Simulation summary

TPSS gives strontium metatantalate (SrTa2O6) in P4/mmm, No. 123 (+2% (001) biaxial strain) (remark: doubtful) a hole mass (harmonic mean over directions) of 1.514 m_e.
PBEsol gives Cd2MnPN4 in Fmm2, No. 42 a formation energy of -0.10 eV per atom.
HSE06 predicts that GdPdSn in P-62m, No. 189 has a lowest optical phonon at the zone centre (negative if imaginary) of 87.05 cm⁻¹.
HSE06 predicts that K4NiPdTe4 in C2/m, No. 12 has a lattice constant a of 11.07 Å, a lattice constant b of 7.955 Å, a lattice constant c of 7.860 Å, a density of 4.271 g/cm³, a mean distance to the nearest neighbour of 2.958 Å and a β of the conventional cell of 110.8 °.
mBEEF predicts that HfZrSbAs in P3m1, No. 156 has a density of states within about 0.4 eV of the Fermi level of 0.273 states/eV per atom and an energy relative to the P-6m2 order of 0.799 meV/atom.
non-SCC DFTB (tight binding) predicts that SiO2 in P6222 has a volume of 13.0 Å³ per atom. Experimentally, it has a volume of 13.23 Å³/atom (diffraction).
LDA (VWN) predicts that KIrSe2 in R-3m, No. 166 has a calculated band gap of 0.76 eV.
HSE06 gives NiAlPb in F-43m, No. 216 a formation energy of -0.14 eV per atom.
MS0 predicts that ScTi2AsO6 in R3, No. 146 has a density of states within about 0.2 eV of the Fermi level of 0.310 states/eV per atom, a spin polarisation near the Fermi level of 99.90 % and a largest spin moment on one atom of 1.117 μB.
HSEsol predicts that C4H12Br4FeAs in F-43m, No. 216 (at 2 gigapascals) has a hole mass (harmonic mean over directions) of 0.850 m_e and a largest spin moment on one atom of 3.961 μB.
evGW0@r2SCAN predicts that TlVF8 in Amm2, No. 38 (in the TlNbF8 lattice) has a calculated smallest direct gap of 5.598 eV and a median energy of the optical transitions of 9.986 eV.
r²SCAN gives K2TaNbO6 in Cm, No. 8 (-1% uniaxial strain parallel to [001]) (remark: without LO-TO splitting) a highest zone-center phonon frequency of 847 cm⁻¹.
ωB97X predicts that CsRbLi2Te2 in P4mm, No. 99 has a calculated smallest direct gap of 7.038 eV.
PBEsol predicts that silver antimony disulfide (AgSbS2) in Pnma, No. 62 (at 3 gigapascals) has a calculated band gap of 1.21 eV. Measurements on AgSbS2 (miargyrite, monoclinic, Cc) at ambient pressure find a band gap of 1.72 eV (powder, diffuse reflectance spectroscopy).
MS1 predicts that titanium(IV) selenide (TiSe2) in P63mc, No. 186 (-1% (0001) biaxial strain) has a density of states within about 0.2 eV of the Fermi level of 0.251 states/eV per atom.
PBEsol predicts that Mg3Pd4Ga2 in P-3m1, No. 164 (-1.2% (0001) biaxial strain) (remark: doubtful) has an energy relative to the unstrained cell of 3.237 meV/atom.
r2SCAN+D4 predicts that BaSr2O3 in C2/m, No. 12 (remark: doubtful) has a mean electron effective mass of 0.52 electron masses.
PBEsol predicts that In6AsSb5 in Pmm2, No. 25 has a volume of 33.5 Å³ per atom.
SevenNet-0 (machine-learned potential) predicts that MgLa2 in I4/mmm, No. 139 (remark: doubtful: it relaxed to a cell whose proportions differ from the given one's by over 8%) has an elastic constant C44 of 8.64 GPa, a Poisson's ratio (Hill average) of 0.425, a longitudinal speed of sound in a polycrystal of 2.801 km/s, a transverse speed of sound in a polycrystal of 1.011 km/s and an elastic Debye temperature of 106.2 K.
PET-OMAD-S+D3(BJ) (machine-learned potential) predicts that C6H10S2 in P21/c, No. 14 (+1.5% (001) biaxial strain) has an energy relative to the unstrained cell of 0.222 meV/atom and a mean in-plane stress, positive in tension of 0.214 GPa.
LDA gives Mg2ZnO3 in P-3m1, No. 164 (remark: doubtful: it includes the strain energy of another functional's geometry) a formation energy of -2.42 eV per atom.
vdW-DF2 gives Mn13CoIr2 in P4/mmm, No. 123 (remark: doubtful) a net magnetic moment of 0.19 μB per atom.
WC predicts that NiAs-type niobium(II) sulfide (+1.5% uniaxial strain parallel to [1-100]) has a density of states within about 0.2 eV of the Fermi level of 0.667 states/eV per atom and a mean Fermi velocity of 5.139 10⁵ m/s.
PBEsol gives AgCeCu2 in P63/mmc, No. 194 a volume of 18.0 Å³ per atom.
PET-OMat-S (machine-learned potential) gives Lu3MnFeSb3O14 in R-3m, No. 166 (remark: not the ground state) a shear modulus (Hill average) of 89.37 GPa, a Young's modulus (Hill average) of 226.2 GPa, an elastic constant C11 of 280.6 GPa, an elastic constant C12 of 99.72 GPa, an elastic constant C13 of 110.5 GPa and an elastic constant C33 of 247.7 GPa.
r2SCAN+rVV10 predicts that Pb4SnS3Te2 in R3m, No. 160 has a mean electron effective mass of 0.15 electron masses.
r²SCAN gives Sr2BiI in P4/mmm (P2/m order with 67% unlike pairs) a density of 5.345 g/cm³ and a mean distance to the nearest neighbour of 3.342 Å.
SevenNet-l3i5 (machine-learned potential) gives Co6LiZnGa4 in I4/mmm a volume of 11.8 Å³ per atom.
PBEsol gives rhombohedral perovskite BiAlO3 (-1.2% uniaxial strain parallel to [11-20]) a volume of 10.9 Å³ per atom.
HSE06+BSE predicts that TiAlO3 in R3m, No. 160 has a binding energy of the lowest direct exciton of 1.732 eV, an energy of the lowest bright exciton of 2.327 eV and an onset of strong absorption (10 per μm) of 2.241 eV.
PET-OMAD-S (machine-learned potential) gives W2Pt3 in I4/mmm, No. 139 a formation energy of -0.27 eV per atom.
r²SCAN predicts that Ta2Co2Al in P4/mbm, No. 127 (+3% (001) biaxial strain) has a mean in-plane stress, positive in tension of 7.693 GPa.